Within PBEsol+D3, LiC (Immm) is found to have a calculated smallest direct gap of 3.522 eV. cubic barium zirconate (starting from the P4mm structure) was studied in HSE06@PBE, where its calculated smallest direct gap equals 5.234 eV. When BaZrO3 (Pm-3m) is measured, the smallest direct gap is 4.86 eV (cubic perovskite, UV-visible transmittance). WMoS4 (Pmma) was studied in optB88-vdW, where its calculated smallest direct gap equals 1.532 eV. As measured, WMoS4 (alloy, P63/mmc) has a smallest direct gap of 1.85 eV (photoluminescence). Within AM05, Ga3V3N8 (P-6) (remark: doubtful: the gap is so narrow that the bands may be crossed or inverted) is found to have a calculated smallest direct gap of 0.600 eV. GeSi2O6 (C2) was studied in SCAN, where its calculated smallest direct gap equals 5.386 eV. gamma-silicon nitride was studied in GGA-PBE, where its calculated smallest direct gap equals 3.416 eV. When it is measured, the band gap is 5.05 eV. HZO (I4_1/a) was studied in GGA-PBEsol, where its calculated smallest direct gap equals 4.243 eV. Sr2ZnMoO6 (Fm-3m) was studied in LAK, where its calculated smallest direct gap equals 2.750 eV. Within HSE, Ge3Si5 (Pmm2) is found to have a calculated smallest direct gap of 1.224 eV. Within GGA-PBE, lanthanum yttrium oxide (R-3c) is found to have a calculated smallest direct gap of 4.317 eV. NaLaHfSnO6 (I-4) was studied in PBE0@PBE, where its calculated smallest direct gap equals 6.974 eV. SnSiO4 (P-3m1) was studied in PBE0, where its calculated smallest direct gap equals 4.241 eV. Within HSE06@PBE, CdInAlO4 (Imma) is found to have a calculated smallest direct gap of 2.828 eV. Ga5AlN6 (P31m) (+4.5% biaxial strain in the (0001) plane) was studied in HSE06@PBE, where its calculated smallest direct gap equals 2.875 eV. Cd4S3Te (Amm2) (+3% (010) biaxial strain) was studied in GGA-PBE, where its calculated smallest direct gap equals 0.301 eV. Cd4SeTe3 (I-42m) was studied in GLLB-SC, where its calculated smallest direct gap equals 1.275 eV.